Simulation summary

## NaSc2S3 [P63/mmc, no. 194]
r2SCAN meta-GGA results
calculated band gap: 0.0 eV

## chalcopyrite CuBSe2
TASK results
calculated band gap: 2.1 eV

## SrSn(PO4)2 [C2/c, no. 15]
an optimally tuned hybrid with spin-orbit coupling results
calculated band gap: 7.8 eV
experiment: SrSn(PO4)2 (phase not stated): optical gap 3.76 eV (UV absorption edge, UV-Vis absorption)

## ordered CuAlTe0.5S1.5 [C2, no. 5]
HSE06 hybrid DFT results
calculated band gap: 2.4 eV

## InVO4 [Cmcm, no. 63]
HSE06 hybrid DFT results
calculated band gap: 4.7 eV

## ordered Mg0.25Hg0.5Cd0.25Te [I-42m, no. 121]
HSE06 hybrid DFT results
calculated band gap: 1.1 eV

## TeSe5 [C2]
HSE06 hybrid DFT results
calculated band gap: 1.7 eV

## NaHgCl3 [Pnma, no. 62]
HSE06 hybrid DFT results
calculated band gap: 3.9 eV

## GeNb2O6 [C2/c, no. 15]
DD-r2SCANH with spin-orbit coupling results
calculated band gap: 3.1 eV

## CdGaAlSe4 [I-4, no. 82]
G0W0 with spin-orbit coupling results
calculated band gap: 3.0 eV

## Al2(C8H22N2)(PO4)2F2 [P-1, no. 2]
r2SCAN+D4 results
calculated band gap: 6.5 eV

## DyAlCO [R-3m]
r2SCAN+rVV10 results
remark: 4f levels left out
calculated band gap: 2.2 eV

## ε-Bi2O3 [Pccn]
HSE06 hybrid DFT results
calculated band gap: 3.3 eV
experiment: Bi2O3 (β): band gap 2.75 eV (powder, particles about 150 nm)

## Ag2BeSiSe4 [I-4, no. 82]
DD-r2SCANH with spin-orbit coupling results
calculated band gap: 2.7 eV

## AgZn2BO4 [Pmn21, no. 31], NSP calculation
r2SCANh results
calculated band gap: 2.1 eV

## CdGa4As4S [Cm, no. 8]
HSE06 hybrid DFT results
calculated band gap: 1.4 eV

## Ca3Nb2O8 [I41/a, no. 88]
r2SCAN meta-GGA results
calculated band gap: 4.1 eV

## Tm3Al5O12 garnet
r2SCAN meta-GGA results
remark: 4f levels left out
calculated band gap: 5.5 eV

## Ba2OTe [P4/nmm, no. 129]
G0W0 with spin-orbit coupling results
calculated band gap: 3.1 eV
experiment: optical gap 3.0 eV (approximate value)

## Zn3SeS2 [Cc, no. 9]
r2SCANh results
calculated band gap: 3.0 eV

## Cu2ZnSiTe3S [Cm, no. 8]
HSE06 hybrid DFT results
calculated band gap: 1.1 eV

## AgBC4N4 [P-43m, no. 215]
r2SCAN meta-GGA results
calculated band gap: 4.6 eV

## scheelite-type YAsO4 [I41/a]
r2SCAN+rVV10 results
calculated band gap: 4.9 eV

## Ba4SbCl5 [Immm, no. 71]
HSEsol results
calculated band gap: 1.8 eV

## ordered MoTe0.5Se1.5 [P3m1, no. 156]
DD-r2SCANH with spin-orbit coupling results
calculated band gap: 1.1 eV
experiment: MoTe0.5Se1.5 (alloy, P63/mmc): optical gap 1.42 eV (1 layer, photoluminescence peak)

## BaZnOSe [Cmcm, no. 63]
HSEsol results
calculated band gap: 2.9 eV

## LaCO [C2/m, no. 12]
HSE06 hybrid DFT results
calculated band gap: 4.3 eV

## Ca2Rh3In [R-3m, no. 166]
r2SCAN meta-GGA results
calculated band gap: 0.0 eV

## Bi4O4Se3 [Amm2, no. 38]
HSE06+D3 results
calculated band gap: 1.4 eV

## BeCdGe2As4 [I-42m]
HSE06 hybrid DFT results
calculated band gap: 0.2 eV

## ordered AlSb0.5P0.5 [I-42d, no. 122]
HSEsol results
calculated band gap: 1.7 eV

## RuIn3 [P42/mnm]
HSE06 hybrid DFT results
calculated band gap: 0.5 eV